delta-NbH₂, -2.4% [001] uniaxial strain
functional: DFT (PBEsol)
calculated E_g: 0.00 eV

hexagonal Na₃Sb [P6₃/mmc, hexagonal]
functional: TASK
CBM effective mass: 0.20 m_e

ordered In₀.₂₅Ga₀.₇₅Sb [P4̄m2, tetragonal]
functional: DFT-LDA
E_form: -0.12 eV/atom

zinc-blende CdTe [F-43m]
functional: DFT (PBE)
directionally averaged hole effective mass (harmonic mean): 0.139 m_e
expt.: hole mass = 0.66 m_e (zincblende, 77 K)

C [Fd3̄m, cubic], at p = 3 GPa
functional: HSE06@PBE
calculated E_g: 5.29 eV
expt.: C (diamond, Fd-3m): band gap = 5.47 eV (undoped)

rock-salt LaSe [Fm-3m]
functional: DFT (PBEsol)
volume: 27.3 A^3/atom
expt.: volume = 27.65 Å³/atom (diffraction)

InGaAlN₃ [P3m1, trigonal]
functional: PBEsol on HSE06 bands + spin-orbit coupling
μ_h in the basal plane at room temperature: 42.39 cm2/V·s
μ_h along c at room temperature: 2.991 cm2/V·s
average μ_h in the strain plane at room temperature: 42.39 cm2/V·s
p-type carrier mobility at room temperature, perpendicular to the plane of applied strain: 2.991 cm2/V·s

PtCu₃ [Pm3̄m, cubic], at p = 12 GPa
functional: DFT (PBEsol)
volume: 11.7 A^3/atom

La3ScAs4 [Pm-3m]
functional: DFT (PBEsol)
theoretical density: 5.922 g/cm³
avg. NN distance r_NN: 2.988 angstrom
lattice constant a: 5.977 angstrom
average distance from Sc to its 6 nearest neighbors: 2.988 angstrom
average distance from La to its 6 nearest neighbors: 2.988 angstrom

Ti2NbC2N [I4mm]
functional: PET-OMat-S (machine-learned potential)
G_VRH: 166.2 GPa
E_VRH: 412.8 GPa
C11: 490.8 GPa
C12: 184.6 GPa
C13: 131.9 GPa
C33: 519.3 GPa

NiAs-type SnCu [P63/mmc], at 2 GPa
functional: vdW-DF-cx
frequency of the lowest Γ-point optical mode (negative values denote imaginary frequencies): 117.8 cm^-1

HfNbC₂ [P4/mmm, tetragonal], 1/1 SL
functional: PET-OMAD-S (machine-learned potential)
E_form: -0.85 eV/atom